DFT results

r²SCAN predicts that PdGa [Pm-3m] has a cell length a of 3.077 Å, a crystallographic density D$_{x}$ of 10.04 g/cc, a mean nearest-neighbour distance of 2.665 Å and an average distance d$_{avg}$ from Ga to the 8 nearest atoms of 2.665 Å.
r²SCAN gives ordered TlCd$_{0.5}$Zn$_{0.5}$F$_{3}$ [P4/mmm, No. 123] (at p = 6 GPa) a cell length a of 4.203 Å, a c lattice constant of 8.269 Å, a crystallographic density D$_{x}$ of 7.963 g/cc, a mean nearest-neighbour distance of 2.202 Å, a shortest bond length from F to its first coordination sphere of 1.915 Å and a largest F–ligand distance in the first coordination shell of 2.102 Å.
PBEsol gives TaRhNi [P6$_{3}$/mmc, No. 194] a cell length a of 4.233 Å, a c lattice constant of 5.280 Å, a crystallographic density D$_{x}$ of 13.88 g/cc and a mean nearest-neighbour distance of 2.509 Å.
r²SCAN gives ScTaO$_{4}$ [C2/c, No. 15] a cell length a of 6.764 Å, a unit-cell parameter b of 10.61 Å, a c lattice constant of 4.931 Å, a crystallographic density D$_{x}$ of 7.294 g/cc, a mean nearest-neighbour distance of 1.938 Å and a β (conventional cell) of 131.7 deg.
r²SCAN gives In$_{3}$Ga$_{3}$Sb$_{2}$P$_{4}$ [Cm, No. 8] a cell length a of 15.59 Å, a unit-cell parameter b of 4.152 Å, a c lattice constant of 9.834 Å, a crystallographic density D$_{x}$ of 4.990 g/cc, a mean nearest-neighbour distance of 2.473 Å and a β (conventional cell) of 105.6 deg.
r²SCAN predicts that RhAl$_{3}$ [Pm$\bar{3}$n, No. 223] has a cell length a of 4.869 Å, a crystallographic density D$_{x}$ of 5.290 g/cc and a mean nearest-neighbour distance of 2.506 Å.
r²SCAN predicts that Heusler FeCo$_{2}$Ge (+1.6% [111] uniaxial strain) has a cell length a of 5.719 Å, a crystallographic density D$_{x}$ of 8.748 g/cc, a mean nearest-neighbour distance of 2.466 Å, a shortest bond length from Ge to its first coordination sphere of 2.465 Å, a largest Ge–ligand distance in the first coordination shell of 2.510 Å and a mean transverse normal strain of -0.376 %. As measured, unstrained FeCo2Ge (Fm-3m) has a = 5.743 Å (powder X-ray diffraction).
HSE06 predicts that CaWS$_{4}$ [I4$_{1}$/a, No. 88] has a cell length a of 6.199 Å, a c lattice constant of 15.38 Å, a crystallographic density D$_{x}$ of 3.958 g/cc and a mean nearest-neighbour distance of 2.317 Å.
r²SCAN predicts that Mg$_{2}$ZnO$_{3}$ [P$\bar{6}$m2, No. 187] (-1% biaxial strain parallel to (0001)) has a cell length a of 3.441 Å, a c lattice constant of 12.82 Å, a crystallographic density D$_{x}$ of 4.093 g/cc, a mean nearest-neighbour distance of 1.987 Å, a shortest bond length from Mg to its first coordination sphere of 1.986 Å and a largest Mg–ligand distance in the first coordination shell of 2.153 Å.
r²SCAN gives ordered CdBeS$_{1.5}$Se$_{0.5}$ [R3m, No. 160] (-1.5% [1$\bar{1}$00] uniaxial strain) a cell length a of 3.782 Å, a c lattice constant of 38.80 Å, a crystallographic density D$_{x}$ of 4.287 g/cc, a mean nearest-neighbour distance of 2.281 Å, a shortest bond length from Se to its first coordination sphere of 2.210 Å and a largest Se–ligand distance in the first coordination shell of 2.319 Å.
PBEsol gives Sr2CaAl [P4mm] a cell length a of 3.885 Å, a c lattice constant of 9.991 Å, a crystallographic density D$_{x}$ of 2.669 g/cc and a mean nearest-neighbour distance of 3.423 Å.
r²SCAN gives ordered Hf$_{0.5}$Zr$_{0.5}$PtGa$_{2}$ [Amm2, No. 38] (at p = 16 GPa) a cell length a of 6.172 Å, a unit-cell parameter b of 4.143 Å, a c lattice constant of 9.592 Å, a crystallographic density D$_{x}$ of 12.71 g/cc, a mean nearest-neighbour distance of 2.519 Å and a shortest bond length from Zr to its first coordination sphere of 2.748 Å.
r2SCAN+D3(BJ) gives SbN$_{2}$S$_{2}$ [C2/m, No. 12] a cell length a of 6.447 Å, a unit-cell parameter b of 3.686 Å, a c lattice constant of 9.669 Å, a crystallographic density D$_{x}$ of 3.114 g/cc, a mean nearest-neighbour distance of 2.014 Å and an average distance d$_{avg}$ from S to the 3 nearest atoms of 2.629 Å.
r2SCAN+rVV10 gives Pb3Zn2Se5 [R3m] (+2% biaxial strain in the (0001) plane) a cell length a of 4.228 Å, a c lattice constant of 53.58 Å, a crystallographic density D$_{x}$ of 6.891 g/cc, a mean nearest-neighbour distance of 2.638 Å, a shortest bond length from Pb to its first coordination sphere of 2.870 Å and a largest Pb–ligand distance in the first coordination shell of 2.901 Å.
r²SCAN gives CdGaAsS [R3m, No. 160] a cell length a of 4.051 Å, a c lattice constant of 20.23 Å, a crystallographic density D$_{x}$ of 5.012 g/cc, a mean nearest-neighbour distance of 2.419 Å, a shortest bond length from As to its first coordination sphere of 2.461 Å and a largest As–ligand distance in the first coordination shell of 2.610 Å.
r²SCAN predicts that B$_{3}$PAsSb [P3m1, No. 156] (at p = 8 GPa) has a cell length a of 3.379 Å, a c lattice constant of 8.316 Å, a crystallographic density D$_{x}$ of 5.253 g/cc, a mean nearest-neighbour distance of 2.013 Å, a shortest bond length from B to its first coordination sphere of 1.896 Å and a largest B–ligand distance in the first coordination shell of 2.238 Å.
r²SCAN gives PdNi$_{8}$ [I4/mmm, No. 139] a cell length a of 7.517 Å, a c lattice constant of 3.528 Å, a crystallographic density D$_{x}$ of 9.595 g/cc and a mean nearest-neighbour distance of 2.437 Å.
PBEsol gives Mo$_{6}$PtAg [Pm$\bar{3}$, No. 200] a cell length a of 4.970 Å, a crystallographic density D$_{x}$ of 11.88 g/cc and a mean nearest-neighbour distance of 2.549 Å.
r²SCAN predicts that Ag$_{2}$ZnIn [R3m, No. 160] has a cell length a of 4.467 Å, a c lattice constant of 13.46 Å, a crystallographic density D$_{x}$ of 8.485 g/cc and a mean nearest-neighbour distance of 2.698 Å.
r²SCAN gives MoPt$_{4}$ [I4/m, No. 87] (-1% biaxial strain parallel to (001)) a cell length a of 6.174 Å, a c lattice constant of 3.949 Å, a crystallographic density D$_{x}$ of 19.33 g/cc, a mean nearest-neighbour distance of 2.736 Å, a shortest bond length from Mo to its first coordination sphere of 2.758 Å and a largest Mo–ligand distance in the first coordination shell of 2.761 Å.
HSE06 gives BaSbAsO$_{6}$ [P312, No. 149] (at p = 16 GPa) a cell length a of 4.996 Å, a c lattice constant of 5.385 Å, a crystallographic density D$_{x}$ of 6.134 g/cc, a mean nearest-neighbour distance of 1.905 Å, a shortest bond length from O to its first coordination sphere of 1.809 Å and a largest O–ligand distance in the first coordination shell of 1.947 Å.
r²SCAN predicts that Cs$_{2}$H$_{2}$FCl$_{3}$ [Fmm2, No. 42] has a cell length a of 8.749 Å, a unit-cell parameter b of 10.00 Å, a c lattice constant of 10.29 Å, a crystallographic density D$_{x}$ of 2.899 g/cc, a mean nearest-neighbour distance of 1.933 Å and a shortest bond length from Cs to its first coordination sphere of 3.490 Å.
r²SCAN gives C54 TiGe$_{2}$ [Fddd, No. 70] (+2% biaxial strain parallel to (100)) a cell length a of 4.997 Å, a unit-cell parameter b of 8.798 Å, a c lattice constant of 8.906 Å, a crystallographic density D$_{x}$ of 6.552 g/cc, a mean nearest-neighbour distance of 2.654 Å and a shortest bond length from Ti to its first coordination sphere of 2.654 Å. In the lab, TiGe2 (Fddd) shows a = 8.618, b = 5.037, c = 8.796 Å (powder XRD, on the paper's own axes). In the lab, unstrained TiGe2 (TiSi2 type, Fddd) shows a density of 6.69 g/cm³ (X-ray).
r2SCAN+D3(BJ) predicts that Ti$_{2}$HgCl$_{4}$ [C2/m, No. 12] (at p = 0.5 GPa) has a cell length a of 17.80 Å, a unit-cell parameter b of 3.202 Å, a c lattice constant of 5.811 Å, a crystallographic density D$_{x}$ of 4.397 g/cc, a mean nearest-neighbour distance of 2.553 Å and a shortest bond length from Ti to its first coordination sphere of 2.430 Å.